DFT results

We ran PET-OMat-S (machine-learned potential) on GaLiCs2Cl6 (P-3m1) (remark: without LO-TO splitting) and found that its highest optical phonon frequency at Γ is 325 cm^-1.
We ran HSE06 hybrid DFT on ZrSi2 (P21/m) and found that its average volume per atom is 16.5 Å3/atom. In experiments on ZrSi2 (Cmcm), the volume is 16.71 Å³/atom (diffraction).
When Al6Zn2Ru (P-62m) is calculated with DFT (PBEsol), the electronic density of states near the Fermi level (within about 0.2 eV) is 0.378 states/eV per atom, the elastic stiffness coefficient c11 is 191.1 GPa, the elastic stiffness coefficient c12 is 88.69 GPa, the elastic stiffness coefficient c13 is 59.37 GPa, the elastic stiffness coefficient c33 is 143.0 GPa and the elastic stiffness coefficient c44 is -4.75 GPa.
When GaBiSc2O (P4/mmm) is calculated with MACE-MPA-0 (machine-learned potential) (remark: doubtful: the cell and its end members may not have kept one structure), the enthalpy of mixing ΔH_mix from the Pm-3m end members Sc3GaO and Bi3GaO is 67.66 meV per atom.
When L12 PtNi3 (Pm-3m) (-2% biaxial strain in the (110) plane) is calculated with AM05, the total magnetic moment per atom is 0.54 Bohr magnetons per atom. Measurements on unstrained PtNi3 (Cu3Au type, Pm-3m) find a saturation moment per atom of 0.415 μB (0 K, ordered state).
We ran r2SCAN meta-GGA on Cs2RbBr3F6 (C2/m) and found that its formation energy per atom is -1.93 eV per atom.
We ran DFT (PBEsol) on HgAg2GeSSe3 (Cm) and found that its average volume per atom is 24.9 Å3/atom.
When GaAlN2 (P4/mmm) (-1.5% uniaxial strain along [100]) is calculated with N12, the energy relative to the unstrained structure is 3.144 meV per atom and the uniaxial tensile stress (negative in compression) is -7.752 GPa.
When ordered Sr0.5Ca0.5F (R-3m) is calculated with DFT-LDA, the calculated electronic band gap is 0.00 eV.
When ordered ScTe0.5Se0.5 (R-3m) is calculated with r2SCAN meta-GGA, the electronic density of states near the Fermi level (within about 0.2 eV) is 0.554 states/eV per atom, the Fermi velocity averaged over the Fermi surface is 3.252 10⁵ m/s, the unscreened plasma energy averaged over polarisation directions is 2.969 eV, the intraband plasma energy for polarisation parallel to the basal plane is 3.420 eV, the ħω_p,c is 1.745 eV and the product of resistivity and electron mean free path, averaged over directions is 22.28 10⁻¹⁶ Ω m².
When Ag3Hg2 (C2/m) is calculated with MACE-MPA-0 (machine-learned potential) (remark: without LO-TO splitting), the highest optical phonon frequency at Γ is 108 cm^-1.
We ran r2SCAN meta-GGA on AlNiAgMg (F-43m) and found that its electron-phonon coupling parameter is 0.288 and its electronic MFP λ_e (T = 300 K) is 16.03 nm.
We ran DFT (PBEsol) on magnesium metastannate (Cmcm) and found that its formation energy per atom is -2.07 eV per atom.
We ran DFT (PBEsol) on HfSi5C6 (R3) and found that its calculated direct band gap is 1.973 eV.
When Al4CuPdSc2 (Amm2) is calculated with r2SCAN+SOC, the electronic density of states near the Fermi level (within about 0.2 eV) is 0.288 states/eV per atom.
We ran rVV10 on ZnSc2GeO6 (P-3m1) and found that its bulk modulus is 104 GPa.
We ran r2SCAN meta-GGA on dilithium sulfide (Pnma) (-1% biaxial strain parallel to (100)) and found that its lattice parameter a is 6.314 Å, its cell parameter along the b axis is 3.764 Å, its mass density is 1.796 g/cm³, its minimum first-shell coordination distance d_min of S is 2.381 Å, its distance from sulfur to the furthest atom in its first coordination sphere is 2.833 Å and its strain along the (100) plane normal is 0.354 %. When unstrained Li2S (Fm-3m) is measured, the density is 1.64 g/cm³.
We ran OFR2 on Lu2SbO2 (I4/mmm) and found that its electronic density of states near the Fermi level (within about 0.2 eV) is 0.123 states/eV per atom.
We ran vdW-DF2 on IrW (P4/mmm) and found that its calculated electronic band gap is 0.00 eV.
We ran DFT (PBEsol) on otavite (cadmium(II) carbonate) (pressurized to 1.5 GPa) and found that its bulk modulus is 110 GPa. When CdCO3 (calcite structure, R-3c) is measured, the bulk modulus is 97 GPa (powder, 300 K, high-pressure energy-dispersive XRD).
We ran rMGGAC on FeC4O4 (Ibam) (in the RuC4O4 lattice) and found that its calculated electronic band gap is 2.03 eV.
We ran HSE06 hybrid DFT on SnCu2Ti (I4/mmm) (in the TiPd2Sn lattice) and found that its electronic density of states near the Fermi level (within about 0.2 eV) is 0.536 states/eV per atom and its Fermi velocity averaged over the Fermi surface is 4.472 10⁵ m/s.
We ran DFT (PBEsol) on MgSc2GeO6 (P-3m1) (-0.8% biaxial strain in the (0001) plane) and found that its energy relative to the unstrained structure is 0.835 meV per atom and its average in-plane stress (tensile positive) is -1.438 GPa.
We ran PET-MAD-S 1.6 (machine-learned potential) on AlCu2Sr (R-3m) and found that its bulk modulus is 53 GPa.